Computed values

When Ba2SnPbO6 (R3) is calculated with r²SCAN, the volume is 16.8 Å³ per atom.
We ran r²SCAN on Zr3W (Pm-3n) and found that its calculated band gap is 0.00 eV.
We ran PET-OMAD-S (machine-learned potential) on HfZr3H8 (I4/mmm) and found that its shear modulus (Hill average) is 24.44 GPa, its Young's modulus (Hill average) is 69.21 GPa, its elastic constant C11 is 169.8 GPa, its elastic constant C12 is 133.6 GPa, its elastic constant C13 is 122.4 GPa and its elastic constant C33 is 147.3 GPa.
We ran DD-RSH-CAM on GaSF (R3m) (at 6 GPa) and found that its calculated band gap is 5.93 eV.
When CrMo2Os6Si3 (Immm) is calculated with GGA-PBEsol, the calculated band gap is 0.00 eV.
When Y3Sc2InN6 (P3m1) is calculated with GGA-PBEsol, the volume is 12.9 Å³ per atom.
We ran GGA-PBEsol on InGa3P4 (P3m1) (remark: without LO-TO splitting) and found that its highest zone-center phonon is 377 cm⁻¹.
We ran GGA-PBEsol on NaLaVO4 (P4/nmm) (under uniaxial strain of -2.25% in the [001] direction, other dimensions fixed) (remark: not the ground state; doubtful; without LO-TO splitting) and found that its highest zone-center phonon is 903 cm⁻¹.
When ZrMo2Si6 (C222) is calculated with r²SCAN+rVV10, the formation energy is -0.45 eV per atom.
When Pb2CdI6 (P-31m) ((0001)-plane biaxial strain: -2.25%, cell clamped out of plane) is calculated with LDA, the lowest optical phonon at the zone centre (negative if imaginary) is 22.42 cm⁻¹.
We ran GGA-PBEsol on KPtO6I (P312) and found that its calculated smallest direct gap is 2.132 eV.
When TaRh2Zn (P4/mmm) is calculated with GGA-PBEsol, the elastic constant C13 is 200.5 GPa, the elastic constant C33 is 250.3 GPa, the elastic constant C44 is 102.7 GPa, the Drude plasma energy (mean over directions) is 6.091 eV, the Drude plasma energy (in the basal plane) is 5.903 eV and the Drude plasma energy (along c) is 6.451 eV.
When Ba2RuCuN (P4/mmm) is calculated with LDA, the density of states within about 0.2 eV of the Fermi level is 0.383 states/eV per atom.
We ran r²SCAN on Pd4SO3 (I-42m) and found that its density of states within about 0.4 eV of the Fermi level is 0.227 states/eV per atom, its shear modulus (Hill average) is 30.34 GPa, its Young's modulus (Hill average) is 85.48 GPa, its highest zone-centre vibration of the computed cell is 557.6 cm⁻¹, its energy of mixing from PdO and PdS in the P42/mmc structure is 39.81 meV/atom and its Poisson's ratio (Hill average) is 0.409.
We ran GGA-PBEsol on AgInZrTe3 (P2_1/m) and found that its bulk modulus is 33 GPa.
When Na4H4TeSSe2 (Cm) is calculated with HSE12s, the calculated smallest direct gap is 3.661 eV and the hole mass (harmonic mean over directions) is 1.236 m_e.
When BeZnS2 (Pmc2_1) is calculated with vdW-DF3-opt1, the formation energy is -1.06 eV per atom.
We ran GGA-PBEsol on SrPtGe2Si (I4mm) and found that its density of states within about 0.2 eV of the Fermi level is 0.330 states/eV per atom, its shear modulus (Hill average) is 43.62 GPa, its Young's modulus (Hill average) is 113.6 GPa, its elastic constant C11 is 145.8 GPa, its elastic constant C12 is 61.47 GPa and its elastic constant C13 is 74.22 GPa.
When BaSbAsO6 (P312) is calculated with LDA (remark: doubtful), the hole mass (harmonic mean over directions) is 2.832 m_e.
When Si4C3Ge (Pmm2) is calculated with GGA-PBEsol, the volume is 12.2 Å³ per atom.
We ran r²SCAN+D3(BJ)-ATM on Li2CdI4 (P-42m) (biaxially strained by +1.2% in the (001) plane) (remark: without LO-TO splitting) and found that its highest zone-center phonon is 310 cm⁻¹.
When BaMgBiF (P4/nmm) (biaxially strained by -2% in the (001) plane) is calculated with HSE, the calculated smallest direct gap is 1.537 eV. In experiments on unstrained BaMgBiF (LaOAgS-type (1111) tetragonal, P4/nmm), the band gap is 0.9 eV (powder, diffuse reflectance).
We ran HSE06+D3(BJ) on Rb2ZrCl6 (R-3) (biaxially strained by +1.2% in the (11-20) plane) and found that its lowest optical phonon at the zone centre (negative if imaginary) is 12.68 cm⁻¹.
When SrZnO2 (R-3m) is calculated with rigid-ion Morse (force field) (remark: doubtful: it relaxed to a cell whose proportions differ from the given one's by over 8%), the lowest optical phonon at the zone centre (negative if imaginary) is -81.96 cm⁻¹.